DFT results

Task: estimate the r2SCAN result for the (100) surface of pyrite-type SiN2 (N-terminated, with Si beneath, from the bulk band edges).
Answer: electron affinity χ 1.06 eV

Q: What does r2SCAN give for the (10-1) surface of Ba2Sc2O5 (C2/c) (ending in Ba over 2 O, from the bulk band edges)?
A: The electron affinity χ is -0.17 eV.

Q: What does HSE06 give for the (010) surface of Mg2TeSe (#8) (Mg2TeSe-terminated, with Mg2TeSe beneath, from the bulk band edges)?
A: The electron affinity χ is 3.26 eV.

Task: estimate the r2SCAN+rVV10 result for the (100) surface of B1 SrSe (SrSe-terminated, with SrSe beneath, from the bulk band edges).
Answer: electron affinity χ 2.23 eV
In experiments on SrSe (Fm-3m), the electron affinity is 1.77 eV (temperature dependence of conductivity and thermionic emission).